We ran HSEsol on an isolated sheet of F1 I2 La1 and found that its computed maximum bandgap in the neighbourhood of the Fermi energy is 3.735 eV and its computed occupied-unoccupied gap is 3.735 eV.

We ran HSE06 on AlBiO4 (Cmmm) and found that its computed maximum bandgap in the neighbourhood of the Fermi energy is 2.164 eV and its computed occupied-unoccupied gap is 1.457 eV.

We ran r2SCAN on I substituting for S (site 4 of 4) in RbIn5S8 (C2/m) (1 in 16) and found that its computed maximum bandgap in the neighbourhood of the Fermi energy is 1.734 eV and its computed occupied-unoccupied gap is 0.000 eV.

When Cs1 Hg1 Li1 Se2 (Cmme) is calculated with HSE06, the computed maximum bandgap in the neighbourhood of the Fermi energy is 2.934 eV and the computed occupied-unoccupied gap is 2.934 eV.

We ran HSE06 on As substituting for P in Ba2AuP (R3m) (1 in 7) and found that its computed maximum bandgap in the neighbourhood of the Fermi energy is 1.340 eV and its computed occupied-unoccupied gap is 1.340 eV.

When antimony replacing bismuth (Sb_Bi) in Bi1 F6 Mo1 (R-3) (1/4 substitution) is calculated with HSE06 (remark: doubtful: it relaxed to a cell whose proportions differ from the given one's by over 8%), the computed maximum bandgap in the neighbourhood of the Fermi energy is 3.587 eV, the computed occupied-unoccupied gap is 3.587 eV, the total spin moment per cell is 12 μB and the highest spin moment of any atom is 2.017 μB.

When Ag1 S2 Y1 (Pnma) is calculated with PBEsol, the computed maximum bandgap in the neighbourhood of the Fermi energy is 2.162 eV and the computed occupied-unoccupied gap is 2.162 eV.

When M'-lutetium tantalate (P2/c) is calculated with HSE06, the computed maximum bandgap in the neighbourhood of the Fermi energy is 5.737 eV and the computed occupied-unoccupied gap is 5.737 eV.

We ran r2SCAN on a neutral P interstitial in K2P3 (Fmmm) (30-atom cell) and found that its computed maximum bandgap in the neighbourhood of the Fermi energy is 0.250 eV and its computed occupied-unoccupied gap is 0.250 eV.

When nickel replacing nitrogen (Ni_N) in pyrite-type GeN2 (1/16 substitution) is calculated with HSE06, the computed maximum bandgap in the neighbourhood of the Fermi energy is 1.807 eV, the computed occupied-unoccupied gap is 1.807 eV, the total spin moment per cell is 1 μB and the highest spin moment of any atom is 0.523 μB.

We ran r2SCAN on Au substituting for Cd in KNaCdSnS4 (I-4) (1 in 4) and found that its computed maximum bandgap in the neighbourhood of the Fermi energy is 0.981 eV and its computed occupied-unoccupied gap is 0.511 eV.

We ran HSE06 on Ga substituting for Zn in Fr2ZnSe2 (Ibam) (1 in 6) and found that its computed maximum bandgap in the neighbourhood of the Fermi energy is 1.928 eV, its computed occupied-unoccupied gap is 0.238 eV, its total spin moment per cell is 1 μB and its highest spin moment of any atom is 0.230 μB.

When Bi6 I1 S11 (Cm) (widely separated impurity pair) is calculated with HSE06+D3(BJ), the computed maximum bandgap in the neighbourhood of the Fermi energy is 1.506 eV and the computed occupied-unoccupied gap is 1.506 eV.

We ran HSE06 on Br substituting for S in Be3ZnS2Se2 (Cmm2) (1 in 8) and found that its computed maximum bandgap in the neighbourhood of the Fermi energy is 3.315 eV and its computed occupied-unoccupied gap is 0.000 eV.

When antimony replacing bismuth (Sb_Bi) in Ba2 Bi1 O6 Ta1 (R-3) (1/4 substitution) is calculated with HSE06, the computed maximum bandgap in the neighbourhood of the Fermi energy is 3.445 eV and the computed occupied-unoccupied gap is 3.445 eV. In experiments on Ba2 Bi1 O6 Ta1 (R-3), the band gap is 3.2 eV (film, 40 nm, optical absorption).

We ran LMBJ on Ag2 Mg1 Se4 Si1 (I-42m) and found that its computed maximum bandgap in the neighbourhood of the Fermi energy is 1.798 eV and its computed occupied-unoccupied gap is 1.798 eV.

When cadmium replacing lithium (Cd_Li) in Br4 Li2 Mn1 (Cmmm) (1/8 substitution) is calculated with PBEsol, the computed maximum bandgap in the neighbourhood of the Fermi energy is 1.319 eV.

We ran TASK on cadmium replacing titanium (Cd_Ti) in 1T-titanium disulfide (1/9 substitution) and found that its computed maximum bandgap in the neighbourhood of the Fermi energy is 0.580 eV and its computed occupied-unoccupied gap is 0.000 eV. In experiments on undoped TiS2 (P-3m1), the band gap is 0.2 eV (approximate, degenerate semiconductor).

When tantalum replacing titanium (Ta_Ti) in a sheet of Pt1 Se4 Ti1 (1/6 substitution) is calculated with HSE06, the computed maximum bandgap in the neighbourhood of the Fermi energy is 1.084 eV and the computed occupied-unoccupied gap is 0.000 eV.

When cubic cadmium sulfide (F-43m) is calculated with PBEsol+D3(BJ), the computed maximum bandgap in the neighbourhood of the Fermi energy is 0.934 eV and the computed occupied-unoccupied gap is 0.934 eV. In the lab, it shows a band gap of 2.42 eV (sphalerite, 298 K).

When N substituting for P (site 3 of 3) in Ga8P6AsSb (Amm2) (5.56% N) is calculated with HSE06, the computed maximum bandgap in the neighbourhood of the Fermi energy is 0.886 eV and the computed occupied-unoccupied gap is 0.886 eV.

When Fr2CdSe2 (Ibam) is calculated with DD-PBE0, the computed maximum bandgap in the neighbourhood of the Fermi energy is 3.013 eV and the computed occupied-unoccupied gap is 3.013 eV.

When neutral cadmium on the zinc site (Cd_Zn) (next to 3 S and 1 Se) in Cd3 S2 Se4 Zn3 (P3m1) (48-atom supercell) is calculated with DD-RSH-CAM, the computed maximum bandgap in the neighbourhood of the Fermi energy is 2.265 eV and the computed occupied-unoccupied gap is 2.265 eV.

When an isolated sheet of In2 S2 Se1 is calculated with MS0, the computed maximum bandgap in the neighbourhood of the Fermi energy is 0.990 eV and the computed occupied-unoccupied gap is 0.990 eV.

We ran LDA on a neutral selenium-site vacancy (V_Se) (next to 2 Cd and 2 Mg) in Cd4 Mg1 S3 Se2 (P1) (30-atom supercell) and found that its computed maximum bandgap in the neighbourhood of the Fermi energy is 1.288 eV and its computed occupied-unoccupied gap is 1.288 eV.

When Ba2 I6 K1 Tl1 (R3) is calculated with BEEF-vdW, the computed maximum bandgap in the neighbourhood of the Fermi energy is 3.936 eV and the computed occupied-unoccupied gap is 3.936 eV.

When Zn substituting for Al (site 4 of 6) in Al3As2Sb (P1) (1 in 12) is calculated with SCAN+rVV10, the computed maximum bandgap in the neighbourhood of the Fermi energy is 0.937 eV and the computed occupied-unoccupied gap is 0.000 eV.

We ran optB86b-vdW on scheelite SrWO4 (I41/a) and found that its computed maximum bandgap in the neighbourhood of the Fermi energy is 4.553 eV and its computed occupied-unoccupied gap is 4.553 eV.

We ran r2SCAN+D3(BJ) on bismuth replacing sulfur (Bi_S) in Ga2 S2 Te1 (I41md) (1/16 substitution) and found that its computed maximum bandgap in the neighbourhood of the Fermi energy is 1.367 eV and its computed occupied-unoccupied gap is 0.397 eV.

When a neutral tellurium-site vacancy (V_Te) (site 3 of 4) in Ge3 Se2 Sn3 Te4 (P1) (24-atom supercell) is calculated with rVV10, the computed maximum bandgap in the neighbourhood of the Fermi energy is 0.320 eV and the computed occupied-unoccupied gap is 0.320 eV.

We ran HSE06 on a neutral Li interstitial in MgCdHg2Se4 (P3m1) (32-atom cell) and found that its computed maximum bandgap in the neighbourhood of the Fermi energy is 0.657 eV and its computed occupied-unoccupied gap is 0.000 eV.

When arsenic replacing copper (As_Cu) in copper(I) dicyanamide (Cmcm) (1/6 substitution) is calculated with DD-RSH-CAM (remark: doubtful), the computed maximum bandgap in the neighbourhood of the Fermi energy is 2.018 eV and the computed occupied-unoccupied gap is 2.018 eV.